Task: estimate the GFN1-xTB (tight binding) result for Mo$_{2}$S$_{8}$SnTi (#12) (+0.8% biaxial strain in the (001) plane).
Answer: V/N 19.7 A^3/atom

Task: estimate the PBE result for MnCoPd3Ni3 (P-4m2).
Answer: electronic DOS in a window of about ±0.2 eV centered on the Fermi energy 1.101 states/eV per atom, spin polarisation near the Fermi level -67.49 % and highest spin magnetic moment among all atomic sites 3.816 μ_B

Q: What does PBE give for O$_{3}$Re (#182) (-3% biaxial strain in the (0001) plane)?
A: The minimum optical phonon frequency ω$_{min}$ at the Γ point (imaginary modes negative) is 195.1 1/cm.

As measured, AlSb (zincblende, F-43m) at ambient pressure has a smallest direct gap of 2.22 eV.
Q: What does r2SCAN give for wurtzite AlSb (P63mc) (at 0.5 GPa)?
A: The theoretical lowest direct bandgap is 1.355 eV.

Q: What does PBEsol give for Ba2AlTaO6 (Fm-3m) (started as C2/m)?
A: The theoretical lowest direct bandgap is 3.654 eV.

Task: estimate the PBE result for Sc3InGaN5 (Cm) (-2.4% biaxial strain in the (001) plane).
Answer: theoretical lowest direct bandgap 1.338 eV

Q: What does PBEsol give for HgMoTa$_{2}$ (#225)?
A: The minimum optical phonon frequency ω$_{min}$ at the Γ point (imaginary modes negative) is 116.7 1/cm.

Q: What does rev-vdW-DF2 give for ordered WSe$_{1.5}$Te$_{0.5}$ (#156) (-1.2% uniaxial strain along [1-100])?
A: The average lateral strain is 0.229 %.

Q: What does SevenNet-l3i5 (machine-learned potential) give for In2GaN2Sb (P3m1)?
A: The heat of formation is 0.07 eV per atom.

Task: estimate the PBE result for BiCaMg$_{2}$P (#156) (+3.6% biaxial strain in the (11-20) plane, other dimensions held).
Answer: theoretical lowest direct bandgap 0.323 eV

Q: What does MACE-MPA-0 (machine-learned potential) give for BiKO$_{6}$Zr$_{2}$ (#123)?
A: The V/N is 14.6 A^3/atom.

Task: estimate the HSE06@PBE result for FH$_{6}$NaO$_{6}$Te (#146) (-2.4% uniaxial strain along [0001], other dimensions held).
Answer: theoretical lowest direct bandgap 5.737 eV

Q: What does LDA give for ordered Ge$_{0.4}$Si$_{0.6}$ (#166)?
A: The theoretical lowest direct bandgap is 0.904 eV.

Task: estimate the PBEsol result for Fe$_{9}$Ni$_{2}$Pt (#123) (at 15 GPa).
Answer: electronic DOS in a window of about ±0.4 eV centered on the Fermi energy 1.148 states/eV per atom, spin polarisation near the Fermi level -30.65 % and highest spin magnetic moment among all atomic sites 2.530 μ_B

Q: What does Vashishta (force field) give for low cristobalite (O$_{2}$Si) (+4.5% shear strain between [001] and [100])?
A: The ΔE vs. the undeformed cell is 2.666 meV/atom and the shear stress τ is 1.389 GPa.

Q: What does LDA give for Ag$_{3}$Cu$_{3}$Sn$_{2}$ (#25) (+0.75% biaxial strain in the (100) plane)?
A: The V/N is 15.7 A^3/atom.

Task: estimate the PBEsol result for MnOTe (#44).
Answer: electronic DOS in a window of about ±0.4 eV centered on the Fermi energy 0.457 states/eV per atom and highest spin magnetic moment among all atomic sites 2.848 μ_B

Task: estimate the PET-OMAD-S (machine-learned potential) result for ordered In$_{0.25}$Ga$_{0.75}$P$_{0.25}$As$_{0.75}$ (#25) (+3% uniaxial strain along [010]).
Answer: V/N 23.7 A^3/atom

Task: estimate the PBE result for L21-AlNi$_{2}$Ti.
Answer: heat of formation -0.63 eV per atom

As measured, unstrained SrRuO3 (orthorhombic perovskite, Pnma) has a saturation moment per atom of 0.32 μB (single crystal, magnetization).
Task: estimate the PBEsol result for SrRuO3 (I4/mcm) (-1% biaxial strain in the (001) plane).
Answer: magnetic moment per atom 0.32 μB per atom

Task: estimate the WC result for AlC$_{3}$V$_{4}$ MAX phase (#194) (+1.5% biaxial strain in the (0001) plane).
Answer: electronic DOS in a window of about ±0.4 eV centered on the Fermi energy 0.449 states/eV per atom

Task: estimate the r²SCAN+D3(BJ) result for AgHgAsO3 (Cc).
Answer: V/N 14.7 A^3/atom

Task: estimate the PBEsol result for In$_{3}$N$_{6}$Sc$_{2}$Y (#12) (+1.5% biaxial strain in the (010) plane, other dimensions held).
Answer: mean distance to the closest neighbouring atom 2.286 Å, shortest Y–X distance (X in the first shell) 2.341 Å and maximum distance from Y to its first-shell neighbors 2.423 Å

Task: estimate the LDA result for O1-NiO2 (P-3m1) (+1.5% biaxial strain in the (0001) plane).
Answer: minimum optical phonon frequency ω$_{min}$ at the Γ point (imaginary modes negative) 504.2 1/cm

Task: estimate the PBE result for Ge$_{2}$NbSi$_{4}$Ta$_{2}$ (#5).
Answer: mean distance between the niobium site and the 14 closest atoms 2.901 Å

Q: What does PBE give for CN$_{4}$Zr$_{5}$ (#166)?
A: The unit-cell edge length a is 3.271 Å, the lattice parameter c is 39.95 Å, the density is 7.055 g/cm3 and the mean distance to the closest neighbouring atom is 2.300 Å.

Task: estimate the PBEsol result for CNTiZr (#123) (-1.5% uniaxial strain along [100]).
Answer: electronic DOS in a window of about ±0.2 eV centered on the Fermi energy 0.320 states/eV per atom, mean magnitude of the group velocity on the Fermi surface 6.253 10⁵ m/s, ΔE vs. the undeformed cell 3.292 meV/atom and applied uniaxial stress (σ > 0 for tension) -6.387 GPa

Q: What does PET-OMAD-S (machine-learned potential) give for K2PdH4 (I4/mmm)?
A: The V/N is 18.0 A^3/atom.

As measured, PbTe (Fm-3m) has a density of 8.16 g/cm³ (300 K).
Q: What does PBE give for B2 PbTe?
A: The density is 8.723 g/cm3, the mean distance to the closest neighbouring atom is 3.459 Å, the unit-cell edge length a is 3.994 Å and the mean distance between the lead site and the 8 closest atoms is 3.459 Å.

Task: estimate the PBE result for NdLaAl2Si2 (Imm2).
Answer: magnetic moment per atom 0.59 μB per atom

Measurements on GeMgO3 (C2/c) find a volume of 10.88 Å³/atom (293 K, diffraction).
Q: What does PET-MAD-S 1.6 (machine-learned potential) give for clinopyroxene GeMgO$_{3}$ (#15)?
A: The V/N is 10.9 A^3/atom.

Task: estimate the MACE-MPA-0 (machine-learned potential) result for BaCCo$_{2}$N (#69) (+1.5% biaxial strain in the (001) plane).
Answer: ΔE vs. the undeformed cell 7.217 meV/atom and average in-plane stress (tensile positive) 4.423 GPa